Calculated properties

Calculations on lithium thiogallate [R3m, no. 160] with MACE-MPA-0 (machine-learned potential) yield a formation energy from the elements of -0.86 eV atom⁻¹. With DFT-PBEsol, we obtain for Co1 Mn2 Ni12 Pt1 [I4/mmm, no. 139] a formation energy from the elements of -0.04 eV atom⁻¹. With DFT (LDA), we obtain for As1 Au1 Cu2 S3 Se1 [Cm, no. 8] a DOS near EF (about ±0.4 eV) of 0.513 states/eV per atom. Calculations on the (10-10) surface of hexagonal Li3P [P63/mmc] (10.9 Å film) with DFT-PBEsol yield an electron affinity χ of 3.44 eV. With DFT-PBE, we obtain for In substituting for W in a sheet of WS2 (1 in 12) a cell parameter a of 3.238 Å, a distance between the outermost atomic planes of 3.170 Å, an average nearest-neighbor distance at the 6-coordinate dopant site of 2.610 Å and a relative change in area per atom of 3.199 %. With DFT-r2SCAN, we obtain for a substitutional calcium impurity at the sodium site in Mo3 Na1 Se3 [P63/m, no. 176] (1 out of 4) a computed E_gap (HOMO-LUMO) of 0.000 eV. Calculations on pyrite-type PtBi2 [Pa-3] with DFT-PBEsol yield a DOS near EF (about ±0.4 eV) of 0.363 states/eV per atom. With DFT-PBE, we obtain for ε-Ti2N [P42/mnm] a DOS near EF (about ±0.4 eV) of 0.526 states/eV per atom. Calculations on Br6 Cs2 Hf1 Ti1 [P-3m1, no. 164] with DFT (LDA) (remark: doubtful: it includes the strain energy of another functional's geometry) yield a formation energy referenced to the P63/mmc phases of CsTiBr3 and CsHfBr3 of -6.518 meV per atom. With DFT-PBE, we obtain for a neutral Cu-on-As antisite in Cu4SbAs [P4mm] (24-atom cell) a DOS near EF (about ±0.4 eV) of 0.329 states/eV per atom. When Fe2B (I4/mcm) is measured, the ordered moment is 1.9 μB (tetragonal CuAl2-type, for Fe). Calculations on tetragonal diiron boride [I4/mcm, no. 140] with DFT-PBE yield a DOS near EF (about ±0.4 eV) of 0.784 states/eV per atom, a degree of spin polarisation around EF of -16.79 % and a largest atomic spin magnetic moment of 1.890 Bohr magnetons. Calculations on Pb substituting for Bi (site 1 of 2) in ScBi2GaO6 [R3] (1 in 8) with DFT-PBEsol yield a cell parameter a of 5.608 Å, a lattice constant c of 14.02 Å, an average nearest-neighbor distance at the 6-coordinate dopant site of 2.422 Å and an atomic volume change ΔΩ/Ω0 of -0.257 %. Calculations on Nb2 S1 Se7 W2 [Pm, no. 6] with DFT (LDA) (remark: doubtful) yield a DOS near EF (about ±0.4 eV) of 0.377 states/eV per atom. With PET-OMAD-S (machine-learned potential), we obtain for a substitutional nitrogen impurity at the selenium site (site 1 of 2) in Pt2 S1 Se2 Te1 [Pm, no. 6] (1 out of 8) (remark: doubtful: it includes the strain energy of another functional's geometry) an energy of substitution of 3.32 eV. Calculations on gamma-TaNO with DFT-PBEsol yield a formation energy from the elements of -2.00 eV atom⁻¹. Calculations on Hf2CSn MAX phase with DFT-PBEsol yield a DOS near EF (about ±0.4 eV) of 0.351 states/eV per atom. With DFT-PBEsol, we obtain for 2H-germanium(0001) (film thickness: 9.9 Å, termination: H) an ionization potential of 4.30 eV. Calculations on the (100) surface of ZrO2 [P42/nmc] (3.6 Å film) with TPSS yield an ionization potential of 6.11 eV. Calculations on Be2Zn6S6TeSe [Pm] with DFT-PBEsol yield a hole conductivity effective mass (directional harmonic mean) of 0.332 m_e and a formation energy referenced to the R3m phases of BeZn3S3Se and BeZn3S3Te of 2.403 meV per atom. With DFT-PBE, we obtain for Ge1 Si1 Ti1(100) [C2/c, no. 15] (d_slab = 10.6 Å) a WF of 4.22 eV. With DFT-r2SCAN, we obtain for a (110)-oriented film of indium phosphide (thickness ≈ 8 Å, Sb substituted for the outermost P) an electron affinity χ of 3.72 eV. Calculations on a neutral F interstitial in NaLi3S2 [Fd-3m] (24-atom cell) with DFT-PBEsol yield a net spin magnetisation per cell of 0.999 Bohr magnetons and a largest atomic spin magnetic moment of 0.093 Bohr magnetons. With PET-OMAD-S (machine-learned potential), we obtain for ordered Mg0.5Zn0.5Se [P63mc, no. 186] a Hill shear modulus of 18.22 GPa, a VRH-averaged elastic modulus E of 49.04 GPa, a C11 of 79.26 GPa, a C12 of 43.09 GPa, a C13 of 34.74 GPa and a C33 of 92.76 GPa. Calculations on Cd2 S3 Te1 Zn2 [P3m1, no. 156] with DFT-PBE yield a Hill shear modulus of 19.43 GPa, a VRH-averaged elastic modulus E of 51.81 GPa, a C11 of 75.07 GPa, a C12 of 38.22 GPa and a C13 of 35.12 GPa.